cubic CdF$_3$Rb
functional: WC
calculated largest energy gap near the Fermi level: 3.008 eV
calculated E$_{gap}$ (HOMO-LUMO): 3.008 eV

Cd2ZnS2Se (space group R3), neutral Zn vacancy (next to 4 S), 48-atom cell
functional: hybrid DFT (HSE06)
calculated largest energy gap near the Fermi level: 2.092 eV
calculated E$_{gap}$ (HOMO-LUMO): 0.000 eV

wurtz-stannite Ag$_2$CdS$_4$Si, Pb replacing Ag ($\mathrm{Pb_{Ag}}$), 1 in 8
functional: hybrid DFT (HSE06)
calculated largest energy gap near the Fermi level: 2.094 eV
calculated E$_{gap}$ (HOMO-LUMO): 0.000 eV
experiment: undoped Ag2CdS4Si (Pmn21): band gap = 2.56 eV (powder, diffuse reflectance)

Na2AcYS4 (space group P2/m), neutral S vacancy (next to 1 Ac, 3 Na and 2 Y), 32-atom cell
functional: DFT-PBEsol
calculated largest energy gap near the Fermi level: 2.090 eV
calculated E$_{gap}$ (HOMO-LUMO): 0.041 eV

HgMg$_2$S$_8$Zn$_5$ (space group P3m1, #156), neutral Zn vacancy defect ($\mathrm{Vac_{Zn}}$) (site 3 of 5), 64-atom cell
functional: mBEEF
remark: doubtful
calculated largest energy gap near the Fermi level: 1.596 eV

Ba$_3$O$_9$SrTa$_2$ (space group P6$_3$/m, #176), Se replacing O ($\mathrm{Se_{O}}$) (5-fold site), 1 in 18
functional: optB88-vdW
calculated largest energy gap near the Fermi level: 2.301 eV
calculated E$_{gap}$ (HOMO-LUMO): 2.301 eV

Ba$_2$Cd$_2$Sb$_3$ (space group C2/m, #12), neutral Ba vacancy defect ($\mathrm{Vac_{Ba}}$) (6-fold site), 28-atom cell
functional: hybrid DFT (HSE06)
calculated largest energy gap near the Fermi level: 0.338 eV
calculated E$_{gap}$ (HOMO-LUMO): 0.000 eV

SrCa4O5 (space group C2/m)
functional: HISS
calculated largest energy gap near the Fermi level: 6.013 eV
calculated E$_{gap}$ (HOMO-LUMO): 6.013 eV

BaO$_4$Sc$_2$ (space group I4$_1$/amd, #141), Lu replacing Sc ($\mathrm{Lu_{Sc}}$), 1 in 8
functional: DFT-PBEsol
calculated largest energy gap near the Fermi level: 3.123 eV
calculated E$_{gap}$ (HOMO-LUMO): 3.123 eV

InN$_6$Sc$_4$Y (space group Pm, #6), C replacing N ($\mathrm{C_{N}}$) (next to 1 In, 3 Sc and 2 Y), 1 in 12
functional: hybrid DFT (HSE06)
calculated largest energy gap near the Fermi level: 0.988 eV
calculated E$_{gap}$ (HOMO-LUMO): 0.000 eV

RbKMg2H6 (space group P4/mmm)
functional: GW (G0W0@HSE06)
calculated largest energy gap near the Fermi level: 4.985 eV
calculated E$_{gap}$ (HOMO-LUMO): 4.985 eV

AgCNO (space group P2$_1$/m, #11), P replacing O ($\mathrm{P_{O}}$), 1 in 8
functional: DFT (LDA)
calculated largest energy gap near the Fermi level: 0.664 eV
calculated E$_{gap}$ (HOMO-LUMO): 0.000 eV

GaHK (space group C2/m, #12)
functional: B1WC
remark: doubtful
calculated largest energy gap near the Fermi level: 0.437 eV
calculated E$_{gap}$ (HOMO-LUMO): 0.437 eV

monoclinic double perovskite CaMoO$_6$Sr$_2$
functional: OFR2
calculated largest energy gap near the Fermi level: 2.471 eV
calculated E$_{gap}$ (HOMO-LUMO): 2.471 eV
experiment: optical gap = 2.7 eV (at room temperature, from the onset of optical absorption)

Ga$_3$InSe$_3$Te (space group P1, #1), S replacing Se ($\mathrm{S_{Se}}$) (site 6 of 6), 1 in 12
functional: HSE06+D3(BJ)
calculated largest energy gap near the Fermi level: 0.971 eV
calculated E$_{gap}$ (HOMO-LUMO): 0.971 eV

C40 CrSi2 (space group P6222), neutral Cr vacancy, 27-atom cell
functional: PBE0
calculated largest energy gap near the Fermi level: 0.336 eV
calculated E$_{gap}$ (HOMO-LUMO): 0.336 eV
experiment: undoped CrSi2 (C40, P6222): band gap = 0.35 eV (single crystal)

Ge$_5$Si$_3$ (space group P$\bar{4}$m2, #115)
functional: DFT (r2SCAN)
calculated largest energy gap near the Fermi level: 0.610 eV
calculated E$_{gap}$ (HOMO-LUMO): 0.610 eV

layered perovskite O$_4$Sr$_2$Ti, Gd replacing Sr ($\mathrm{Gd_{Sr}}$), 1 in 10
functional: DFT-PBEsol
calculated largest energy gap near the Fermi level: 2.294 eV
calculated E$_{gap}$ (HOMO-LUMO): 0.000 eV
experiment: undoped O4Sr2Ti (Ruddlesden-Popper n=1 layered perovskite, tetragonal, I4/mmm): band gap = 3.33 eV (powder, UV-Vis diffuse reflectance)

In2Si2O7 (space group C2/m), Zn substituting for Si, 1 in 8
functional: DFT-PBEsol
calculated largest energy gap near the Fermi level: 2.304 eV
calculated E$_{gap}$ (HOMO-LUMO): 0.000 eV

CdHgSe$_8$Zn$_6$ (space group P$\bar{4}$2m, #111), neutral native Cd interstitial ($\mathrm{Cd_{i}}$), 32-atom cell
functional: PBEsol0
remark: doubtful
calculated largest energy gap near the Fermi level: 0.823 eV

Cu$_2$MgSnTe$_4$ (space group I$\bar{4}$2m, #121), Pb replacing Sn ($\mathrm{Pb_{Sn}}$), 1 in 4
functional: r2SCAN+rVV10
calculated largest energy gap near the Fermi level: 0.342 eV
calculated E$_{gap}$ (HOMO-LUMO): 0.000 eV

MgAl2Se4 (space group I-42m), As substituting for Se, 1 in 20
functional: DD-r2SCANH
remark: doubtful
calculated largest energy gap near the Fermi level: 2.219 eV

As$_3$In$_7$NP$_3$ (space group Imm2, #44), neutral As antisite on the P site ($\mathrm{As_{P}}$) (site 1 of 3), 28-atom cell
functional: hybrid DFT (HSE06)
calculated largest energy gap near the Fermi level: 0.502 eV
calculated E$_{gap}$ (HOMO-LUMO): 0.502 eV

wolframite-type O$_4$ScTa (space group P2/c, #13), Se replacing Sc ($\mathrm{Se_{Sc}}$), 1 in 4
functional: hybrid DFT (HSE06)
remark: doubtful
calculated largest energy gap near the Fermi level: 1.923 eV

1T-S$_2$Ti (space group P$\bar{3}$m1, #164), Y replacing Ti ($\mathrm{Y_{Ti}}$), 1 in 9
functional: r2SCAN-L
calculated largest energy gap near the Fermi level: 0.281 eV
calculated E$_{gap}$ (HOMO-LUMO): 0.000 eV
experiment: undoped S2Ti (P-3m1): band gap = 0.2 eV (approximate, degenerate semiconductor)

BC$_4$CuN$_4$ (space group P$\bar{4}$3m, #215), Ag replacing Cu ($\mathrm{Ag_{Cu}}$), 1 in 4
functional: AM05
calculated largest energy gap near the Fermi level: 3.300 eV
calculated E$_{gap}$ (HOMO-LUMO): 3.300 eV

chalcopyrite As$_2$CdGe, Ir replacing Ge ($\mathrm{Ir_{Ge}}$), 1 in 8
functional: hybrid DFT (HSE06)
calculated largest energy gap near the Fermi level: 0.558 eV
calculated E$_{gap}$ (HOMO-LUMO): 0.000 eV
experiment: undoped As2CdGe (I-42d): band gap = 0.57 eV

C$_2$CsO$_2$ (space group C2/m, #12)
functional: hybrid DFT (HSE06)
remark: doubtful: it relaxed to a cell whose proportions differ from the given one's by over 8%
calculated largest energy gap near the Fermi level: 4.284 eV
calculated E$_{gap}$ (HOMO-LUMO): 4.284 eV

Cd3HgZn2Se6 (space group Cm), neutral Cd vacancy (site 2 of 3), 36-atom cell
functional: r2SCAN+rVV10
remark: doubtful: the moment doesn't fit the electron count, so bands are partly filled on this k-mesh
calculated largest energy gap near the Fermi level: 0.951 eV
calculated E$_{gap}$ (HOMO-LUMO): 0.000 eV

Li2Ti3O7 (space group P21/m)
functional: hybrid DFT (HSE06)
calculated largest energy gap near the Fermi level: 4.808 eV
calculated E$_{gap}$ (HOMO-LUMO): 4.808 eV

Sb6S4Se2Te3, neutral Sb-on-S antisite (site 3 of 4) in a sheet, 30-atom cell
functional: DFT (r2SCAN)
calculated largest energy gap near the Fermi level: 0.650 eV
calculated E$_{gap}$ (HOMO-LUMO): 0.000 eV

O$_4$SnSr$_2$ (space group P4$_2$/ncm, #138), K replacing Sr ($\mathrm{K_{Sr}}$), 1 in 8
functional: hybrid DFT (HSE06)
calculated largest energy gap near the Fermi level: 4.037 eV
calculated E$_{gap}$ (HOMO-LUMO): 0.050 eV
M$_{tot}$ per cell: 1 μB
largest single-site spin moment (m$_{max}$): 0.272 μB
experiment: undoped O4SnSr2 (Cmce): optical gap = 4.6 eV (roughly, at an unstated temperature, by optical absorption)